- CaInF6 (space group Fm-3m), +1.5% biaxial strain in the (001) plane: r²SCAN (remark: doubtful) E(ε) − E(0) 2.954 meV/atom
- Eu1 Li1 P1 (space group P63/mmc, hexagonal): PBEsol+SOC net spin moment 2.32 μB/atom
- MoIr3 (space group P63/mmc), +1.5% uniaxial strain along [1-100]: r2SCAN-L volume per atom 14.8 Å^3/atom; vs experiment: unstrained MoIr3 (P63/mmc): volume = 14.29 Å³/atom (diffraction)
- NaAg2AlF6 (space group Fm-3m), at 6 GPa: DD-r2SCANH computed E_g^dir 7.082 eV
- Rb3 Te4 V1 (space group I-43m, cubic): r²SCAN hole effective mass (harmonic mean over directions) 0.820 m_e, single-crystal elastic constant C11 26.79 GPa, single-crystal elastic constant C12 4.79 GPa, single-crystal elastic constant C44 -3.23 GPa
- Ni7 Ta1 (space group P-6m2, hexagonal): r²SCAN single-crystal elastic constant C33 408.2 GPa, single-crystal elastic constant C44 68.93 GPa, Poisson's ratio (Hill) 0.337, v_L (polycrystal) 5.630 km/s, transverse acoustic velocity v_T in polycrystalline form 2.794 km/s, θ_D^el 416.8 K
- Cd2 Hg1 Sn2 Te5 (space group P1, triclinic): r²SCAN mean density of states in a window of roughly ±0.4 eV centred on E_F 0.268 states/eV per atom, energy relative to the C2/m ordering 0.505 meV/atom
- O6 Pt1 Ta2 (space group P42/mnm, tetragonal): EV93 (remark: doubtful: a missing or small moment may come from starting with too little spin, or none) computed energy gap 0.00 eV